Computed values

Compound	Symmetry	System	Theory	Remark	Result	experimental value
K2RbYI6	R3	-	PET-MAD-S 1.6 (machine-learned potential)	-	average volume per atom 49.3 A^3/atom	-
triclinic BaPtS6	P-1, No. 2	-	HSE	-	average volume per atom 30.3 A^3/atom	-
orthorhombic NbSi3CGe3	Amm2, No. 38	-	PET-OMAD-S (machine-learned potential)	-	frequency of the lowest Γ-point optical mode (negative values denote imaginary frequencies) -72.13 1/cm	-
cubic Sr4TeS3	Pm-3m, No. 221	-	rSCAN	-	electron effective mass 0.40 m_e	-
tetragonal CdSnS2	P4/mmm, No. 123	at the lattice parameters of CdPbS2	LAK	-	N(E) within ~0.2 eV of EF 0.132 states/eV per atom	-
monoclinic Na3In3Se2S4	C2/m, No. 12	-	PET-OMAD-S (machine-learned potential)	-	bulk modulus B0 45 GPa	-
Cu2Al2Te2SeS	P1	-	PET-MAD-S 1.6 (machine-learned potential)	-	formation energy per atom -0.63 eV per atom	-
trigonal BaMg2Sb2	P-3m1, No. 164	-	r²SCAN	-	formation energy per atom -0.96 eV per atom	-
triclinic BaAgI5Br	P1, No. 1	-	GGA-PBEsol	-	crystal density 4.627 g/cc; mean nearest-neighbour (NN) spacing 2.820 angstrom; a 5.046 angstrom; lattice parameter b 8.256 angstrom; c 8.322 angstrom; mean distance between the barium site and the 8 closest atoms 3.473 angstrom	-
rhombohedral CuInAl3GaO8	R3m, No. 160	-0.5% isotropic strain within the (0001) plane	PET-MAD-S 1.6 (machine-learned potential)	without LO-TO splitting	highest-frequency Γ mode without LO–TO splitting 772 1/cm	-
monoclinic Hg2Zn2STe2Se	Pm, No. 6	-	HSE	-	formation energy per atom -0.47 eV per atom	-
GeSn3O8	Pmmm	-	PET-OMAD-S (machine-learned potential)	without LO-TO splitting	highest-frequency Γ mode without LO–TO splitting 785 1/cm	-
TiMo2Al9	Fmmm	-	GGA-PBEsol	without LO-TO splitting	highest-frequency Γ mode without LO–TO splitting 406 1/cm	-
B1 chromium monocarbide	-	-	SevenNet-0 (machine-learned potential)	-	average volume per atom 8.6 A^3/atom	-
tetragonal MgY2ZrN4	I-42m, No. 121	-	r2SCAN+D3(BJ)-ATM	without LO-TO splitting	highest-frequency Γ mode without LO–TO splitting 680 1/cm	-
trigonal Rh3NiGa2	P-3m1, No. 164	+1.5% shear deformation between [0001] and [11-20]	HISS	-	calculated Eg 0.00 eV	-
RuIrNiAl3	P4mm	-	r2SCAN-L	-	calculated Eg 0.00 eV	-
RbKLi2Se2	P4mm	-	GGA-PBEsol	-	static relative permittivity 8.6	-
Pd4Sn	Cmmm	-	vdW-DF	-	calculated Eg 0.00 eV	-
β-beryllia	-	-	PET-OMat-S+D3(BJ) (machine-learned potential)	-	average volume per atom 7.2 A^3/atom	volume = 6.97 Å³/atom (diffraction)
triclinic GeC2N2S2	P-1, No. 2	at the lattice parameters of SnC2N2S2	HSE	-	calculated Eg 2.94 eV	-
scheelite calcium tungsten oxide	-	-	GGA-PBEsol	-	elastic tensor component C44 28.26 GPa; max. Γ phonon freq. (computed cell) 902.9 1/cm; Voigt-Reuss-Hill Poisson ratio ν_VRH 0.342; longitudinal sound speed in the polycrystalline material 4.395 km/s; vt (polycrystal) 2.151 km/s; Debye temperature from elastic wave velocities 307.2 K	C44 = 34 GPa (single crystal, 293 K), Poisson's ratio = 0.31 (tetragonal, 293 K, Hill average of single-crystal elastic constants), longitudinal speed of sound = 4.697 km/s (tetragonal, 293 K, Hill average of measured adiabatic single-crystal elastic constants), transverse speed of sound = 2.472 km/s (tetragonal, 293 K, Hill average of single-crystal elastic constants), Debye temperature = 349.5 K (tetragonal, 293 K, from elastic constants, Hill average of measured adiabatic single-crystal elastic constants)
orthorhombic Ga2Al3As3Sb2	Imm2, No. 44	+1.5% isotropic strain within the (001) plane	r²SCAN	-	frequency of the lowest Γ-point optical mode (negative values denote imaginary frequencies) 56.22 1/cm	-
tetragonal Sc2PtAg	P4/mmm, No. 123	-	GGA-PBEsol	-	average volume per atom 18.3 A^3/atom	-
orthorhombic Ga2AlNSb2	Imm2, No. 44	-	PET-MAD-S 1.6 (machine-learned potential)	-	frequency of the lowest Γ-point optical mode (negative values denote imaginary frequencies) 66.95 1/cm	-
rhombohedral KAsTe2	R3m, No. 160	-	HSE	-	calculated Eg 1.13 eV	-
Ca5OSe4	I-4m2	-	GGA-PBEsol	doubtful	direction-averaged hole mass mh (harmonic mean) 2.836 m_e	-
hexagonal KLaSe2	P6_3/mmc, No. 194	-	GGA-PBEsol	-	average volume per atom 31.4 A^3/atom	-
HfSe	P63/mmc	-	HSE	-	N(E) within ~0.2 eV of EF 0.258 states/eV per atom; mean magnitude of the group velocity on the Fermi surface 4.969 10⁵ m/s	-
tetragonal Li2InAlTe4	I-4, No. 82	-	HSE	-	max. Γ phonon freq. (computed cell) 326.9 1/cm	-
rhombohedral Pb5SiC2	R3m, No. 160	-	HSE	-	calculated Eg 0.00 eV	-
trigonal Bi2STeF2	P3m1, No. 156	-	DFT-LDA	-	electron effective mass 0.41 m_e	-